| Compound | Space group | System | Theory | Remark | Result | experiment |
|---|---|---|---|---|---|---|
| Bi4Ga8As3Sb | #156 | - | DFT-LDA | - | volume per atom 27 Å3/atom | - |
| Co2Ge | Pnma | -0.8% uniaxial strain along [010] | PBEsol+DMFT | - | maximum dynamically screened moment of a d shell in the paramagnetic state 0.332 μB; largest instantaneous d-shell moment m_inst 1.432 μB; quasiparticle mass renormalization 1.634 | - |
| Mo4Cr3WMn4Al4 | P-43m | - | r2SCAN meta-GGA | doubtful | density of states within about 0.4 eV of the Fermi energy 0.657 states/eV per atom; near-EF spin polarization 28.08 %; maximum atom-resolved spin moment 3.385 μB | - |
| TaCo | Pm-3m | - | MS2 | not the ground state | volume per atom 14 Å3/atom | - |
| L12 Pd3Sn | Pm-3m | - | vdW-DF-C09 | - | volume per atom 16 Å3/atom | volume 15.61 Å³/atom (diffraction) |
| Au4V | #12 | +3% equibiaxial strain in (100) | HSE06 hybrid DFT | - | magnetic moment per atom 0.0 Bohr magnetons per atom | unstrained Au4V (I4/m): saturation moment per atom 0.2 μB (approximate, one of several experimental values) |
| SrSiF | #166 | - | DFT-LDA | - | lowest optical phonon frequency at Γ (imaginary shown as negative) 96.76 1/cm | - |
| SnMg6O8 | #225 | -0.75% equibiaxial strain in (001) | DFT (PBEsol) | - | electron effective mass m* 0.34 m0 | - |
| In2Au | #62 | - | PBEsol+D3(BJ) | - | density of states within about 0.4 eV of the Fermi energy 0.397 states/eV per atom | - |
| H4GeNCl3 | #146 | cell parameters taken from H4SnNCl3 | r2SCAN+rVV10 | - | incompressibility 6 GPa | - |
| Ir2SrP2 | #139 | +1.5% uniaxial strain parallel to [110] | r2SCAN meta-GGA | - | density of states within about 0.2 eV of the Fermi energy 0.378 states/eV per atom; energy relative to the unstrained structure 3.630 meV/atom; axial stress under uniaxial loading (tensile positive) 3.993 GPa | - |
| Co4Fe3Si2 | #164 | - | DFT-LDA | - | magnetic moment per atom 1.3 Bohr magnetons per atom | - |